[r²SCAN, for the best-conducting or the mean polarisation] YCaSi2 [Pmmn, no. 59] (remark: above a zero of ε1 at 1.45 eV that is too damped to count): lowest plasmon energy (best-conducting or mean polarization) = 14.07 eV
[AMSET without the carriers' screening of phonons (r²SCAN's bands fitted to HSE06's, with spin-orbit coupling)] InS [P63/mmc]: μh (AMSET, 600 K) = 25 cm² V⁻¹ s⁻¹, AMSET power factor S²σ at optimal hole doping at 600 K = 6.9 μW/(cm K²), Seebeck coefficient calculated with AMSET at 600 K and a hole concentration of 10¹⁹ cm⁻³ = 352 μV/K, ZT_max (p-type, T = 600 K, κph assumed) = 0.34, AMSET hole mobility along the second-best axis at 600 K = 7 cm² V⁻¹ s⁻¹, polar optical phonon scattering rate of holes in the pure crystal at 600 K = 139.1 per ps
[r²SCAN] Ti3C2 MXene(0001) [P6_3/mmc, no. 194]: surface energy per unit area = 1.73 J/m^2
[r²SCAN+rVV10] K4(C4H4O6)2·H2O [C2, no. 5]: average volume per atom = 10.8 Å3/atom; vs lab value: volume = 11.05 Å³/atom (135 K, diffraction)
[r²SCAN] BaSe2S [P-42_1m, no. 113]: average volume per atom = 28.2 Å3/atom
[r²SCAN] Fe6RhSi [P4/mmm]: formation energy from the elements = -0.13 eV atom⁻¹
[r²SCAN] lead(IV) sulfide (PbS2) [Fd-3m, no. 227], (311) facet: surface energy per unit area = 0.06 J/m^2
[r²SCAN] Ca4LiB3N6(100) [Im-3m, no. 229]: surface energy per unit area = 1.33 J/m^2
[DD-RSH-CAM with spin-orbit coupling] pyrochlore lutetium stannate: calculated Eg = 5.61 eV
[HSEsol] Na2O [Fm-3m]: calculated Eg = 3.53 eV
[r²SCAN+rVV10, with independent particles] AlEr5 [C2/m, no. 12]: film extinction coefficient at 365 nm = 2.80, film refractive index at 365 nm = 1.88
[r²SCAN] TaGa3 [I4/mmm]: mass per unit volume = 10.41 g/cc, decomposition energy ΔEd (compound minus competing phases) = 5 meV atom⁻¹, cohesive energy = 4.32 eV atom⁻¹, DOS at EF = 0.16 per eV per atom